Calculated properties

- Ga2AlPAs2 in No. 156, -1.5% (11-20) biaxial strain: DFT-PBEsol volume 21.4 Å³ per atom
- KO4Cl in F-43m, at 3 GPa: DFT-PBE volume 16.2 Å³ per atom [observed: KO4Cl (F-43m) at ambient pressure: volume = 17.37 Å³/atom (diffraction)]
- Sr2MnGa2O6 in No. 64: PBE+U volume 16.2 Å³ per atom
- MgCoO2 in No. 31, +2% (010) biaxial strain: PET-OMat-S (machine-learned potential) volume 12.5 Å³ per atom
- Ba2ZrPbO6 in No. 123: DFT-PBEsol volume 15.1 Å³ per atom
- Al2PAs in No. 156, +2.4% (0001) biaxial strain: r2SCAN+D3(BJ) volume 22.3 Å³ per atom
- CaBi2SnO6 in No. 148: SevenNet-l3i5 (machine-learned potential) volume 15.6 Å³ per atom
- Rh5PtB6 in No. 155, +1% (0001) biaxial strain: DFT-PBEsol volume 10.1 Å³ per atom
- TiV4Si3 in No. 140, -3% (001) biaxial strain: SevenNet-0 (machine-learned potential) volume 13.0 Å³ per atom
- Ga3AlN4 in No. 8: GFN1-xTB (tight binding) volume 12.8 Å³ per atom
- WSO6 in P4/mmm, at 3 GPa: PET-MAD-S 1.6 (machine-learned potential) volume 11.5 Å³ per atom
- Ga4PAs2Sb in No. 8: PET-OMat-S (machine-learned potential) volume 24.5 Å³ per atom
- SbVO4 in No. 119: SevenNet-0 (machine-learned potential) (remark: not the ground state) volume 13.0 Å³ per atom
- C15 TiCo2 in Fd-3m, -3% uniaxial strain along [001]: SevenNet-0 (machine-learned potential) volume 12.2 Å³ per atom [observed: unstrained TiCo2 (Fd-3m): volume = 12.55 Å³/atom (diffraction)]
- SrZrNi10 in No. 191: DFT-PBE volume 13.6 Å³ per atom
- wurtzite CdTe in P63mc: SevenNet-l3i5 (machine-learned potential) volume 36.4 Å³ per atom [observed: CdTe (F-43m): volume = 34.01 Å³/atom (diffraction)]
- Ga2AlBN4 in Cm: DFT-PBE volume 9.9 Å³ per atom
- InBN2 in No. 25: r2SCAN+rVV10 volume 12.3 Å³ per atom
- CoCuZn4Hg4 in No. 35, uniaxially strained by -3.6% along [100]: SevenNet-0 (machine-learned potential) volume 20.7 Å³ per atom
- SrCrSi2O7 in Cmcm: PBE+U volume 12.8 Å³ per atom
- In2AlN3 in No. 156, +1% (10-10) biaxial strain: SevenNet-0+D3(BJ) (machine-learned potential) volume 14.0 Å³ per atom
- LaTaO4 in P-4m2: MACE-MPA-0 (machine-learned potential) volume 12.6 Å³ per atom [observed: LaTaO4 (Cmc21): volume = 13.70 Å³/atom (diffraction)]
- LiAlSn2As4 in No. 82, at 3 GPa: DFT-PBE volume 24.9 Å³ per atom
- LaLuO3 in No. 11, -1% (001) biaxial strain: MACE-MPA-0 (machine-learned potential) volume 14.5 Å³ per atom